rocksalt LaP [Fm-3m, No. 225] | rSCAN (remark: doubtful: the gap is so narrow that the bands may be crossed or inverted) | calculated direct gap Eg,dir 0.328 eV
ZnAl2O4 spinel, +0.8% uniaxial strain parallel to [001] | PBEsol+D3 | calculated direct gap Eg,dir 3.978 eV
Al3SbAs2 [I-4m2, No. 119] | HSE06@PBE | calculated direct gap Eg,dir 1.883 eV
ordered ZnSe0.5Te0.5 [P-4m2, No. 115], biaxially strained by -1.2% in the (001) plane | PBE0@PBE | calculated direct gap Eg,dir 2.592 eV; vs experimental value: unstrained ZnSe0.5Te0.5 (alloy, F-43m): band gap = 2.12 eV
HfNiSi [F-43m, No. 216] | HSE | calculated direct gap Eg,dir 1.618 eV
LiBaAs [P-6m2, No. 187], P = 1 GPa | HSE06@PBE | calculated direct gap Eg,dir 1.224 eV
SnGeSi4 [I-4m2], +4.5% biaxial strain in the (001) plane, other dimensions held | HSE | calculated direct gap Eg,dir 0.687 eV
antiperovskite Ca3NSb, lattice parameters set to Ca3NBi values | GGA-PBE | calculated direct gap Eg,dir 0.470 eV
InB2N2P [P3m1] | r²SCAN0 | calculated direct gap Eg,dir 2.089 eV
C [Fd-3m], +0.8% biaxial strain in the (001) plane | PBE0 | calculated direct gap Eg,dir 7.533 eV; vs experimental value: unstrained C (diamond, Fd-3m): smallest direct gap = 7.3 eV (298 K)
NaSnAs [P6_3mc, No. 186] | DFT-LDA (remark: doubtful: the gap is so narrow that the bands may be crossed or inverted) | calculated direct gap Eg,dir 0.516 eV; vs experimental value: smallest direct gap = 0.76 eV (powder, diffuse reflectance)
hexagonal diamond Si [P6_3/mmc, No. 194], P = 2 GPa | GW (G0W0@PBE) | calculated direct gap Eg,dir 1.706 eV; vs experimental value: Si (Fd-3m) at ambient pressure: smallest direct gap = 3.4 eV (298 K, at Γ)
cubic LiI | PBEsol+SOC | calculated direct gap Eg,dir 4.009 eV; vs experimental value: band gap = 6.1 eV (rock salt, mostly low-temperature values)
cubic AlP | HSE06@PBE | calculated direct gap Eg,dir 4.145 eV; vs experimental value: smallest direct gap = 3.63 eV (zincblende, at zone centre, extrapolated to 0 K)
BaAlGeH [P3m1, No. 156] | B3LYP | calculated direct gap Eg,dir 2.268 eV
zincblende ZnS [F-43m, No. 216], biaxially strained by +3% in the (001) plane | TPSS | calculated direct gap Eg,dir 2.060 eV; vs experimental value: unstrained ZnS (β, zincblende, F-43m): band gap = 3.84 eV